{"formula": "In2AlAs3", "sg": "I-4m2", "case": "-3% uniaxial strain along [110]", "xc": "DFT (r2SCAN)", "lattice constant a [Å]": 4.173, "lattice constant c [Å]": 18.08, "density [g/cm³]": 5.082, "mean distance to the nearest neighbour [Å]": 2.549, "shortest distance from Al to its first shell of neighbours [Å]": 2.481, "longest distance from Al to its first shell of neighbours [Å]": 2.481}
{"formula": "Cu2NiSn", "sg": "F-43m, #216", "xc": "DFT (PBEsol)", "lattice constant a [Å]": 5.968, "density [g/cm³]": 9.514, "mean distance to the nearest neighbour [Å]": 2.584}
{"formula": "PtPb4", "sg": "P4/nbm", "case": "at 4.5 GPa", "xc": "DFT (PBEsol)", "lattice constant a [Å]": 6.605, "lattice constant c [Å]": 5.701, "density [g/cm³]": 13.67, "mean distance to the nearest neighbour [Å]": 2.856, "shortest distance from Pb to its first shell of neighbours [Å]": 2.856, "longest distance from Pb to its first shell of neighbours [Å]": 3.672, "experimental value": "PtPb4 (P4/nbm) at ambient pressure: a = 6.66, c = 5.97 Å"}
{"formula": "Sc2ZnSiO6", "sg": "P-6m2, #187", "xc": "DFT (PBEsol)", "lattice constant a [Å]": 3.293, "lattice constant c [Å]": 11.58, "density [g/cm³]": 4.266, "mean distance to the nearest neighbour [Å]": 1.869}
{"formula": "Cd2TeSe", "sg": "P-4m2, #115", "case": "-1.2% equibiaxial strain in (110)", "xc": "DFT (r2SCAN)", "lattice constant a [Å]": 4.505, "lattice constant c [Å]": 6.248, "density [g/cm³]": 5.650, "mean distance to the nearest neighbour [Å]": 2.711, "shortest distance from Se to its first shell of neighbours [Å]": 2.678, "longest distance from Se to its first shell of neighbours [Å]": 2.678}
{"formula": "Mn2Tl3V3O14", "sg": "P31m, #157", "xc": "PBE+U", "lattice constant a [Å]": 8.711, "lattice constant c [Å]": 5.514}
{"formula": "NbV2Si6", "sg": "C222, #21", "case": "at a pressure of 2 GPa", "xc": "DFT (PBEsol)", "lattice constant a [Å]": 4.631, "lattice constant b [Å]": 7.955, "lattice constant c [Å]": 6.392, "density [g/cm³]": 5.123, "mean distance to the nearest neighbour [Å]": 2.484, "shortest distance from V to its first shell of neighbours [Å]": 2.483}
{"formula": "Ti6AlInC2", "sg": "Pmma", "case": "+3% biaxial strain in the (100) plane", "xc": "DFT (PBEsol)", "lattice constant a [Å]": 5.794, "lattice constant b [Å]": 4.295, "lattice constant c [Å]": 12.15, "density [g/cm³]": 4.974, "mean distance to the nearest neighbour [Å]": 2.265, "shortest distance from Al to its first shell of neighbours [Å]": 2.898}
{"formula": "Ni2GeSi", "sg": "Pmm2", "case": "+0.8% uniaxial strain along [100]", "xc": "DFT (PBE)", "lattice constant a [Å]": 3.164, "lattice constant b [Å]": 3.311, "lattice constant c [Å]": 4.800, "density [g/cm³]": 7.203, "mean distance to the nearest neighbour [Å]": 2.367, "shortest distance from Si to its first shell of neighbours [Å]": 2.335}
{"formula": "Ta2Nb2AsBi3", "sg": "C2, #5", "case": "-1% equibiaxial strain in (001)", "xc": "DFT (LDA)", "lattice constant a [Å]": 5.165, "lattice constant b [Å]": 12.08, "lattice constant c [Å]": 5.229, "density [g/cm³]": 12.72, "mean distance to the nearest neighbour [Å]": 2.693, "shortest distance from Bi to its first shell of neighbours [Å]": 2.733}
{"formula": "K2AgTlF6", "sg": "Fm-3m", "xc": "DFT (PBEsol)", "lattice constant a [Å]": 8.956, "density [g/cm³]": 4.664, "mean distance to the nearest neighbour [Å]": 2.386}
{"formula": "CoNiGeSi", "sg": "Pmm2, #25", "case": "-1% equibiaxial strain in (100)", "xc": "DFT (r2SCAN)", "lattice constant a [Å]": 3.017, "lattice constant b [Å]": 3.327, "lattice constant c [Å]": 4.716, "density [g/cm³]": 7.659, "mean distance to the nearest neighbour [Å]": 2.327, "shortest distance from Co to its first shell of neighbours [Å]": 2.347}
{"formula": "Hg5S3SeTe", "sg": "R3m, #160", "case": "-1.5% equibiaxial strain in (0001)", "xc": "DFT (PBEsol)", "lattice constant a [Å]": 4.218, "lattice constant c [Å]": 53.45, "density [g/cm³]": 7.900, "mean distance to the nearest neighbour [Å]": 2.579, "shortest distance from Hg to its first shell of neighbours [Å]": 2.525, "longest distance from Hg to its first shell of neighbours [Å]": 2.808}
{"formula": "Pb2ZrNbO6", "sg": "Fm-3m, #225", "xc": "DFT (PBEsol)", "lattice constant a [Å]": 8.182, "density [g/cm³]": 8.423, "mean distance to the nearest neighbour [Å]": 2.189, "shortest distance from Zr to its first shell of neighbours [Å]": 2.089, "longest distance from Zr to its first shell of neighbours [Å]": 2.089}
{"formula": "SnO2", "sg": "P3221", "xc": "DFT (PBEsol)", "lattice constant a [Å]": 5.227, "lattice constant c [Å]": 6.258, "density [g/cm³]": 5.071, "mean distance to the nearest neighbour [Å]": 1.957, "experimental value": "SnO2 (P42/mnm): density = 6.95 g/cm³ (298 K)"}
{"formula": "Ba2Ti2Co2As4O", "sg": "I4/mmm", "case": "+2.4% biaxial strain in the (001) plane", "xc": "DFT (PBE)", "lattice constant a [Å]": 4.135, "lattice constant c [Å]": 26.37, "density [g/cm³]": 5.921, "mean distance to the nearest neighbour [Å]": 2.538, "shortest distance from Ti to its first shell of neighbours [Å]": 2.068, "longest distance from Ti to its first shell of neighbours [Å]": 2.068}
{"formula": "PbTiN2", "sg": "R-3m, #166", "case": "at a pressure of 2 GPa", "xc": "DFT (PBE)", "lattice constant a [Å]": 3.182, "lattice constant c [Å]": 17.91, "density [g/cm³]": 8.980, "mean distance to the nearest neighbour [Å]": 2.258, "shortest distance from Pb to its first shell of neighbours [Å]": 2.654, "longest distance from Pb to its first shell of neighbours [Å]": 2.654}
{"formula": "MgCuP", "sg": "Pnma, #62", "xc": "DFT (PBE)", "lattice constant a [Å]": 6.533, "lattice constant b [Å]": 3.851, "lattice constant c [Å]": 7.146, "density [g/cm³]": 4.390, "mean distance to the nearest neighbour [Å]": 2.471, "experimental value": "a = 6.532, b = 3.835, c = 7.17 Å (X-ray diffraction, on the paper's own axes)"}
{"formula": "In2AsSb", "sg": "P3m1", "xc": "DFT (PBE)", "lattice constant a [Å]": 4.511, "lattice constant c [Å]": 7.423, "density [g/cm³]": 5.412, "mean distance to the nearest neighbour [Å]": 2.725, "shortest distance from As to its first shell of neighbours [Å]": 2.680, "longest distance from As to its first shell of neighbours [Å]": 2.731}
{"formula": "Sn4S7Se", "sg": "R3m", "xc": "DFT (LDA)", "lattice constant a [Å]": 7.321, "lattice constant c [Å]": 17.73, "density [g/cm³]": 4.711, "mean distance to the nearest neighbour [Å]": 2.568, "shortest distance from S to its first shell of neighbours [Å]": 2.556, "longest distance from S to its first shell of neighbours [Å]": 2.566}
{"formula": "Ba2TaSnO6", "sg": "P4/mmm, #123", "case": "+3.6% equibiaxial strain in (001)", "xc": "DFT (PBEsol)", "lattice constant a [Å]": 4.298, "lattice constant c [Å]": 8.259, "density [g/cm³]": 7.297, "mean distance to the nearest neighbour [Å]": 2.243, "shortest distance from Ta to its first shell of neighbours [Å]": 1.929, "longest distance from Ta to its first shell of neighbours [Å]": 2.149}
{"formula": "WMo3S5Se3", "sg": "Cm, #8", "case": "-0.75% equibiaxial strain in (100)", "xc": "PBE+D3(BJ)", "lattice constant a [Å]": 25.37, "lattice constant b [Å]": 3.174, "lattice constant c [Å]": 5.494, "density [g/cm³]": 6.682, "mean distance to the nearest neighbour [Å]": 2.427, "shortest distance from S to its first shell of neighbours [Å]": 2.393}
{"formula": "SnGe4S3Te2", "sg": "R3m, #160", "case": "under uniaxial strain of -4.5% in the [1-100] direction", "xc": "rev-vdW-DF2", "lattice constant a [Å]": 3.908, "lattice constant c [Å]": 52.62, "density [g/cm³]": 5.294, "mean distance to the nearest neighbour [Å]": 2.647, "shortest distance from Te to its first shell of neighbours [Å]": 2.766, "longest distance from Te to its first shell of neighbours [Å]": 3.215}
{"formula": "InI3", "sg": "P21/c", "case": "+1.5% biaxial strain in the (001) plane", "xc": "r2SCAN+D3(BJ)", "lattice constant a [Å]": 10.02, "lattice constant b [Å]": 6.214, "lattice constant c [Å]": 12.06, "density [g/cm³]": 4.602, "mean distance to the nearest neighbour [Å]": 2.719, "shortest distance from In to its first shell of neighbours [Å]": 2.670, "experimental value": "unstrained InI3 (monoclinic, P21/c): density = 4.69 g/cm³ (298 K)"}
{"formula": "TaNbN", "sg": "Cm, #8", "case": "-1.6% equibiaxial strain in (001)", "xc": "DFT (PBEsol)", "lattice constant a [Å]": 5.177, "lattice constant b [Å]": 8.968, "lattice constant c [Å]": 5.004, "density [g/cm³]": 12.34, "mean distance to the nearest neighbour [Å]": 2.128, "shortest distance from Ta to its first shell of neighbours [Å]": 2.120}
{"formula": "MoSO6", "sg": "Pmn21", "case": "at 1 GPa", "xc": "rev-vdW-DF2", "lattice constant a [Å]": 3.075, "lattice constant b [Å]": 16.54, "lattice constant c [Å]": 4.135, "density [g/cm³]": 3.537, "mean distance to the nearest neighbour [Å]": 1.637, "shortest distance from Mo to its first shell of neighbours [Å]": 1.695}
{"formula": "Y2Se2HI", "sg": "Pmm2, #25", "case": "-1.5% equibiaxial strain in (010)", "xc": "DFT (PBEsol)", "lattice constant a [Å]": 3.706, "lattice constant b [Å]": 3.889, "lattice constant c [Å]": 9.431, "density [g/cm³]": 5.664, "mean distance to the nearest neighbour [Å]": 2.526, "shortest distance from I to its first shell of neighbours [Å]": 2.962}
{"formula": "spinel CdCr2Se4", "case": "under uniaxial strain of +2% in the [111] direction", "xc": "DFT (PBE)", "lattice constant a [Å]": 10.90, "density [g/cm³]": 5.464, "mean distance to the nearest neighbour [Å]": 2.575, "shortest distance from Se to its first shell of neighbours [Å]": 2.556, "longest distance from Se to its first shell of neighbours [Å]": 2.668, "mean transverse strain [%]": -0.560, "experimental value": "unstrained CdCr2Se4 (spinel, Fd-3m): a = 10.755 Å, density = 5.702 g/cm³ (X-ray density)"}
{"formula": "cinnabar-type CdTe", "sg": "P3121, #152", "case": "+1.5% equibiaxial strain in (0001)", "xc": "DFT (PBE)", "lattice constant a [Å]": 4.668, "lattice constant c [Å]": 10.30, "density [g/cm³]": 6.153, "mean distance to the nearest neighbour [Å]": 2.894, "shortest distance from Te to its first shell of neighbours [Å]": 2.894, "longest distance from Te to its first shell of neighbours [Å]": 2.900, "experimental value": "unstrained CdTe (cubic, F-43m): density = 5.86 g/cm³"}
{"formula": "CdSnP2", "sg": "R3m, #160", "xc": "DFT (PBEsol)", "lattice constant a [Å]": 4.167, "lattice constant c [Å]": 20.21, "density [g/cm³]": 4.804, "mean distance to the nearest neighbour [Å]": 2.501, "shortest distance from Cd to its first shell of neighbours [Å]": 2.486, "longest distance from Cd to its first shell of neighbours [Å]": 2.626, "experimental value": "CdSnP2 (chalcopyrite, I-42d): density = 4.86 g/cm³ (from lattice constants)"}
{"formula": "SnSi4C", "sg": "P3m1, #156", "xc": "DFT (r2SCAN)", "lattice constant a [Å]": 3.722, "lattice constant c [Å]": 9.391, "density [g/cm³]": 3.583, "mean distance to the nearest neighbour [Å]": 2.189, "shortest distance from Si to its first shell of neighbours [Å]": 1.908, "longest distance from Si to its first shell of neighbours [Å]": 2.567}
{"formula": "ZrHf7Si8", "sg": "Pmmm, #47", "xc": "DFT (r2SCAN)", "lattice constant a [Å]": 3.866, "lattice constant b [Å]": 7.551, "lattice constant c [Å]": 9.654, "density [g/cm³]": 9.225, "mean distance to the nearest neighbour [Å]": 2.699, "shortest distance from Zr to its first shell of neighbours [Å]": 2.713}